RuAl3 (P63/mmc) / PBEsol / mean atomic volume 15.2 Å³/atom
Co3Ni3GeSi5 (Pmm2), -0.5% biaxial strain in the (001) plane / PBEsol / mean atomic volume 11.3 Å³/atom
SrFeRuO6 (P-31m) / SevenNet-0 (machine-learned potential) / mean atomic volume 13.7 Å³/atom
AgAlTe2 (I-42d), at 4.5 GPa / r2SCAN / mean atomic volume 28.4 Å³/atom; vs experimental value: AgAlTe2 (I-42d) at ambient pressure: volume 29.31 Å³/atom (diffraction)
vanadium(IV) telluride (VTe2) (P63mc), P = 2 GPa / rev-vdW-DF2 / mean atomic volume 23.7 Å³/atom; vs experimental value: VTe2 (C2/m) at ambient pressure: volume 24.47 Å³/atom (diffraction)
ordered Si0.5Ge0.375Sn0.125 (Amm2) / mBEEF / mean atomic volume 22.5 Å³/atom
Mn2Ni3Au3 (Pmmm) / HISS (remark: doubtful: it relaxed to a cell whose proportions differ from the given one's by over 8%) / mean atomic volume 15.1 Å³/atom
Rh3Co13 (Cmm2), -2% biaxial strain in the (010) plane / SevenNet-0 (machine-learned potential) / mean atomic volume 11.1 Å³/atom